DFT results

| Formula | Symmetry | Case | Theory | Remark | Result | lab value |
|---|---|---|---|---|---|---|
| titanium molybdenum iridium silicide Ti2MoIrSi4 | Pm, no. 6 | - | PBE | - | volume per atom 14.5 A^3/atom | - |
| Li2BaTa2O7 | I4/mmm | +1.5% uniaxial strain along [110], other dimensions held | r²SCAN | doubtful | harmonic average of the effective mass of holes over crystal directions 1.452 mₑ | - |
| Cd6TeS3Se2 | Cm, no. 8 | (001) biaxial strain, ε = -1% | PBE | - | E_strained − E_unstrained 1.121 meV atom⁻¹; direction-averaged in-plane stress σip (positive for tension) -0.627 GPa | - |
| Zr3GeO8 | Pmmm, no. 47 | at the lattice parameters of Sn3GeO8 | HSE06@PBE | - | computed Eg (direct) 3.441 eV | - |
| YTiO3 | Pm-3m | - | MACE-MPA-0 (machine-learned potential) | without LO-TO splitting | highest phonon wavenumber at q = 0 (without LO–TO splitting) 652 cm^-1 | YTiO3 (Pnma): highest zone-centre phonon = 650 cm⁻¹ (single crystal, 80 K, polarized Raman scattering) |
| Mn-Ni-Al compound MnNiAl2 | P4/mmm, no. 123 | - | LDA | - | E_f -0.44 eV/atom | - |
| SnSiO4 | P2, no. 3 | (001) biaxial strain, ε = -2% | PBEsol | - | E_strained − E_unstrained 2.295 meV atom⁻¹; direction-averaged in-plane stress σip (positive for tension) -0.953 GPa | - |
| barium tantalum titanium oxide Ba3TaTi2O9 | P4/mmm, no. 123 | - | MACE-MPA-0 (machine-learned potential) | - | volume per atom 13.7 A^3/atom | - |